DFT results

According to DFT-PBEsol, GeSiO4 (space group Cmmm) (+2.25% shear, axes [001] and [100]) (remark: without LO-TO splitting) has a top optical phonon of 872 cm-1.
According to SevenNet-0+D3(BJ) (machine-learned potential), HfTiN2Cl2 (space group Pmm2) (remark: without LO-TO splitting) has a top optical phonon of 605 cm-1.
According to DFT-PBE, CdZnSeTe (space group P3m1) (uniaxial [1-100] strain of -3%) (remark: without LO-TO splitting) has a top optical phonon of 196 cm-1.
At the DFT (LDA) level, RbN2 (space group I4/mmm) (under biaxial strain of +0.75% in the (100) plane) (remark: without LO-TO splitting) shows a top optical phonon of 1947 cm-1.
According to DFT-PBEsol, zinc blende GaSb ((001) in-plane biaxial strain of +4.5%, no out-of-plane cell relaxation) (remark: without LO-TO splitting) has a top optical phonon of 197 cm-1. As measured, GaSb (F-43m) has a highest zone-centre phonon of 226 cm⁻¹ (by Raman scattering, on a bulk sample).
According to MACE-MPA-0 (machine-learned potential), WNbCo6 (space group P-6m2) (remark: without LO-TO splitting) has a top optical phonon of 265 cm-1.
According to PET-OMAD-S (machine-learned potential), Pb4SiGe5 (space group Imm2) (remark: without LO-TO splitting) has a top optical phonon of 308 cm-1.
At the DFT (LDA) level, NaCl-type SnSe (remark: without LO-TO splitting) shows a top optical phonon of 45 cm-1.
At the SevenNet-0 (machine-learned potential) level, NiZnTi2O6 (space group R3) (remark: without LO-TO splitting) shows a top optical phonon of 647 cm-1.
According to DFT-PBEsol, ZrTi2 (space group P6/mmm) (under biaxial strain of +1.5% in the (0001) plane) (remark: without LO-TO splitting) has a top optical phonon of 188 cm-1.
According to DFT-PBEsol, β-BeO (remark: without LO-TO splitting) has a top optical phonon of 967 cm-1. Experiment gives BeO (bromellite, P63mc) a highest zone-centre phonon of 1097 cm⁻¹ (Raman).
At the DFT-PBEsol level, MgZnO2 (space group R-3m) (+1.5% uniaxial strain along [11-20]) (remark: without LO-TO splitting) shows a top optical phonon of 609 cm-1.
At the PET-OMAD-S (machine-learned potential) level, Al4P3As (space group I-42m) (remark: without LO-TO splitting) shows a top optical phonon of 426 cm-1.
At the DFT-PBE level, CuCoAl (space group Pmmm) (remark: without LO-TO splitting) shows a top optical phonon of 411 cm-1.
According to DFT-PBE, half-Heusler ScAuSn (space group F-43m) (+1.5% uniaxial strain along [001]) (remark: without LO-TO splitting) has a top optical phonon of 195 cm-1.
At the PET-MAD-S 1.6 (machine-learned potential) level, MgCdH3F (space group Amm2) (remark: without LO-TO splitting) shows a top optical phonon of 1440 cm-1.
At the MACE-MPA-0 (machine-learned potential) level, NaLaZr2O6 (space group Cmmm) (remark: without LO-TO splitting) shows a top optical phonon of 737 cm-1.
According to DFT-r2SCAN, ThTc2Si2 (space group I4/mmm) (under biaxial strain of +1.6% in the (001) plane) (remark: without LO-TO splitting) has a top optical phonon of 379 cm-1.
At the PET-OMat-S (machine-learned potential) level, wurtzite GaAs (space group P63mc) (remark: without LO-TO splitting) shows a top optical phonon of 252 cm-1. When GaAs (P63mc) is measured, the highest zone-centre phonon is 267 cm⁻¹ (nanostructure, Raman scattering at room temperature).
According to PET-MAD-S 1.6+D3(BJ) (machine-learned potential), Sn3N4 (space group P31c) (remark: without LO-TO splitting) has a top optical phonon of 758 cm-1.
According to DFT-PBEsol, CoAl2O4 (space group Fd-3m) (remark: without LO-TO splitting) has a top optical phonon of 752 cm-1. Experimentally, it has a highest zone-centre phonon of 751 cm⁻¹ (powder, Raman).
At the DFT-PBE level, GaSc3N4 (space group Pmm2) (remark: without LO-TO splitting) shows a top optical phonon of 642 cm-1.
According to PET-OMat-S (machine-learned potential), VHf2NbO8 (space group Cmm2) (remark: without LO-TO splitting) has a top optical phonon of 776 cm-1.
At the r2SCAN+D3(BJ) level, ZnCdGaSc3O8 (space group R3m) (remark: without LO-TO splitting) shows a top optical phonon of 685 cm-1.